Computed values

compound	symmetry	case	method	remark	result	measured
Zn2SnTe4	I-4	-	r2SCAN	-	electron band mass 0.37 m_0	-
Zn2GaBiO6	R3, No. 146	-	SevenNet-0 (machine-learned potential)	-	K0 151 GPa	-
SrB2C2	P4/mbm, No. 127	-	r2SCAN	-	atomic volume 11.9 A^3/atom	-
Al4Sn2TeS	I-4	-	PBEsol	without LO-TO splitting	maximum zone-center phonon frequency (no LO-TO splitting) 335 cm^-1	-
Zn2Ge2Bi3As	C2	-	r2SCAN	-	mean distance between the germanium site and the 4 closest atoms 2.686 Å	-
HfVInC	P-3m1, No. 164	-	PBEsol	without LO-TO splitting	maximum zone-center phonon frequency (no LO-TO splitting) 656 cm^-1	-
TiAs2S6	R3, No. 146	(0001) in-plane biaxial strain of +1.5%	PET-OMAD-S+D3(BJ) (machine-learned potential)	-	lowest zone-center optical phonon frequency (negative if imaginary) 72.14 cm^-1	-
Cd3SnTe4	I-42m, No. 121	-	r2SCAN	without LO-TO splitting	maximum zone-center phonon frequency (no LO-TO splitting) 141 cm^-1	-
BeZnIBr3	P1	-	r2SCAN+D3(BJ)	-	electron band mass 0.47 m_0	-
Sr2CaBN3	P4/mmm, No. 123	-	PBEsol	-	K0 76 GPa	-
MgTiAuLi	F-43m, No. 216	-	PBEsol	-	calculated minimum direct band gap 0.658 eV	-
Sr4AsP11	P1	-	DSH	-	calculated minimum direct band gap 2.288 eV	-
Cu2SiSe3	Imm2, No. 44	-	HISS	doubtful	calculated band gap Eg 1.00 eV	-
Ca2AuNi2	Immm	on the lattice of Ca2RhNi2	AM05	-	density of states within about 0.2 eV of the Fermi energy 0.564 states/eV per atom	-
Sn2Se	Cmcm	at 2 GPa	optB86b-vdW	-	density of states within about 0.2 eV of the Fermi energy 0.089 states/eV per atom	-
MnO2	Pnnm, No. 58	under 4.5 GPa	r2SCAN	without LO-TO splitting	maximum zone-center phonon frequency (no LO-TO splitting) 810 cm^-1	MnO2 (lambda, delithiated spinel, Fd-3m) at ambient pressure: highest zone-centre phonon = 640 cm⁻¹ (powder, ex situ Raman mapping)
Ga2Al4N5P	P3m1	+1.5% biaxial strain in the (11-20) plane	HSEsol+SOC	-	density of states within about 0.4 eV of the Fermi energy 0.035 states/eV per atom; strain energy per atom 5.683 meV atom⁻¹; mean in-plane stress σ∥ (positive = tensile) 5.262 GPa	-
GaPO4	I-4, No. 82	-	PBEsol	-	elastic tensor component C33 54.39 GPa; elastic tensor component C44 17.83 GPa; polycrystalline Poisson's ratio ν (Hill average) 0.190; longitudinal sound velocity vl (polycrystalline) 3.998 km s⁻¹; polycrystalline shear wave velocity 2.473 km s⁻¹; Debye characteristic temperature from elastic data 328.7 K	-
Nb2MoAlC2	P63mc, No. 186	-	PET-OMAD-S (machine-learned potential)	-	K0 196 GPa	-
TiAuZn2	P4/mmm, No. 123	-	vdW-DF3-opt1	-	atomic volume 15.3 A^3/atom	-
SiS2	Fdd2, No. 43	-	GAM	-	formation enthalpy -0.61 eV/atom	SiS2 (Ibam): formation enthalpy = -250 kJ/mol, or -0.88 eV/atom (298 K, thermochemical tables)
HgCdSSe	P63mc, No. 186	in the unit cell of HgZnSSe	HSE06	-	lowest zone-center optical phonon frequency (negative if imaginary) 11.22 cm^-1	-
Y2ZrP3	I4/mmm	+1% biaxial strain in the (001) plane, other dimensions held	rev-vdW-DF2	-	density of states within about 0.2 eV of the Fermi energy 0.271 states/eV per atom; strain energy per atom 3.495 meV atom⁻¹; mean in-plane stress σ∥ (positive = tensile) 2.691 GPa	-
LaYGaSn	Amm2, No. 38	-	MACE-MPA-0 (machine-learned potential)	-	K0 52 GPa	-